Within GGA-PBEsol, Ni₂GeSi (No. 31) (-1.2% uniaxial strain along [001]) is found to have a density of states within about 0.2 eV of the Fermi level of 0.273 states/eV per atom.
VHfSi₂ (No. 11) was studied in PET-MAD-S 1.6 (machine-learned potential), where its bulk modulus equals 160 GPa.
Within GGA-PBEsol, In4BrClI2 (Cm) (at 0.5 GPa) is found to have a longest distance from In to its first shell of neighbours of 3.711 Å and a change in volume of -2.224 %.
Within GGA-PBE, Cr₂OSe (No. 115) (remark: not the ground state) is found to have a net moment of 1.4 μB/atom.
Within PET-OMat-S (machine-learned potential), Sn₂Ge₃S₅ (No. 12) is found to have a lowest optical phonon at the zone centre (negative if imaginary) of -95.16 cm⁻¹.
Within GLLB-SC, Si2N2O (Cmc21) (-1% uniaxial strain along [001]) is found to have a computed smallest direct gap of 7.955 eV.
Within PBE+D3, Al₂SbAs (No. 115) is found to have a computed band gap of 1.0 eV.
Experiment gives unstrained Ni (fcc, Fm-3m) an ordered moment of 0.6 μB (for Ni, 0 K, neutron diffraction). Within r2SCAN meta-GGA, Ni (Fm-3m) (-1.5% uniaxial strain along [110]) is found to have a density of states within about 0.2 eV of the Fermi level of 1.270 states/eV per atom, a mean Fermi velocity of 3.462 10⁵ m/s, a spin polarisation near the Fermi level of -77.35 % and a largest spin moment on one atom of 0.715 μB.
Within PW91, Ti3V2Si3 (P63/mcm) (-1.5% biaxial strain in the (10-10) plane) is found to have a density of states within about 0.4 eV of the Fermi level of 0.662 states/eV per atom.
Within GGA-PBEsol, Cu₂InScO₄ (No. 12) is found to have a volume of 13 Å³/atom.
InScAl₂O₆ (No. 14) was studied in r²SCAN+D3(BJ), where its computed smallest direct gap equals 3.291 eV.
Within Tersoff (force field), SiC (No. 8) (+0.8% uniaxial strain along [010]) (remark: doubtful: it relaxed to a cell whose proportions differ from the given one's by over 8%) is found to have an energy relative to the unstrained cell of 0.548 meV/atom and a uniaxial stress, positive in tension of 1.954 GPa.
IrAu3N (Pm-3m) was studied in SevenNet-0 (machine-learned potential), where its energy of formation equals 1.1 eV/atom.
Pb2HfZrO6 (P4/mmm) was studied in DFT-LDA, where its lattice constant a equals 4.095 Å, its lattice constant c equals 8.193 Å, its density equals 9.426 g/cm³, its mean distance to the nearest neighbour equals 2.212 Å and its shortest distance from Zr to its first shell of neighbours equals 2.048 Å.
Within GGA-PBEsol, CdZnW2O8 (P2) (+3% uniaxial strain along [010], other dimensions held) is found to have a hole mass (harmonic mean over directions) of 1.064 m_e, an energy relative to the unstrained cell of 4.268 meV/atom and a uniaxial stress, positive in tension of 3.974 GPa.
Within WC, Pt₃AgCuIn (No. 187) (at 2.5 GPa) is found to have a computed band gap of 0.0 eV.
Experiment gives SnO (P4/nmm) a volume of 17.48 Å³/atom (diffraction). SnO (No. 64) (started as Cmc21) was studied in r²SCAN+D3(BJ), where its volume equals 18 Å³/atom.
Within DFT-LDA, zinc-blende SnGe is found to have a volume of 28 Å³/atom.
Within GGA-PBE, LiSbF₄ (No. 166) (remark: doubtful) is found to have a mean electron mass of 1.40 m_e.
Within PBE+D3(BJ), SnGeS₂Te₂ (No. 6) is found to have a volume of 25 Å³/atom.
AlInO3 (R-3) was studied in GGA-PBEsol (remark: without LO-TO splitting), where its top optical phonon equals 668 cm-1.
MoRuNi₂ (No. 47) was studied in GGA-PBEsol, where its density of states within about 0.4 eV of the Fermi level equals 1.213 states/eV per atom.
TiCo (Pm-3m) was studied in revTPSS (remark: doubtful), where its spin polarisation near the Fermi level equals 64.36 %.
Within GGA-PBE, a two-dimensional crystal of WSe₂ is found to have an ionization energy of 5.1 eV.
Within GGA-PBEsol, YGaN₂ (No. 156) is found to have a computed band gap of 0.9 eV.
In experiments on unstrained Ga2PAs (alloy, F-43m), the band gap is 2.0 eV (300 K). Ga₂PAs (No. 31) (-1% biaxial strain in the (001) plane) was studied in HSE06@PBE, where its computed band gap equals 2.0 eV.
HfSnS4 (P3m1) was studied in r²SCAN+D3(BJ), where its volume equals 23 Å³/atom.
Pb₃SiO₈ (No. 65) was studied in RPBE (remark: doubtful: it includes the strain energy of another functional's geometry), where its energy of formation equals -0.9 eV/atom.
Within PBE0@PBE, tetragonal BaO₂ (No. 139) (+1.8% shear strain between [001] and [100]) is found to have a computed band gap of 4.7 eV.
Within GGA-PBEsol, VMoGeSi3 (Amm2) is found to have a volume of 13 Å³/atom.
Mo₂S₂SeTe (No. 156) (-3% biaxial strain in the (0001) plane) was studied in GW (G₀W₀@PBE), where its computed smallest direct gap equals 1.492 eV.
Mg₆ZnO₇ (No. 166) (+2% uniaxial strain along [11-20]) was studied in HSE06+D4, where its computed band gap equals 5.3 eV.